With rVV10, we obtain for WPtS3Se (P3m1, #156) a formation energy of -0.41 eV atom⁻¹.

With MACE-MPA-0 (machine-learned potential), we obtain for gamma-Ti3O5 (C2/c) a cell volume per atom of 10.8 Å³/atom. Experiment gives it a volume of 10.68 Å³/atom (300 K, diffraction).

Calculations on lead scandium bismuth oxide (Pb2ScBiO6) (Fm-3m, #225) with MACE-MPA-0 (machine-learned potential) (remark: without LO-TO splitting) yield a highest-frequency Γ mode without LO–TO splitting of 744 cm^-1.

Calculations on Sr2OTe (P4/nmm) (at 2 GPa) with evGW0@r2SCAN yield a calculated minimum vertical band gap of 3.357 eV and a median optical transition energy E_med of 7.287 eV.